Calculated properties

Formula; Symmetry; Case; expt.; Method; Remark; Result
LaTaN2O(1 1 0) surface; #69; 5.6 Å thin film; bulk LaTaN2O (alloy, Imma): band gap 2.0 eV (optical measurement); WC; -; calculated smallest direct gap 2.043 eV
LiHF2; R-3m; -; -; vdW-DF2; -; volume 9 Å³/atom
tantalum zinc sulfide (Ta2ZnS4); #164; point defect Ni_Zn, 1 out of 4; -; vdW-DF; doubtful: it includes the strain energy of another functional's geometry; substitution energy -0.2 eV
MgZn4S4O; Imm2; -; -; DFT (LDA); doubtful: it includes the strain energy of another functional's geometry; energy of mixing from MgZn4O5 and MgZn4S5 in the Imm2 structure -10.67 meV/atom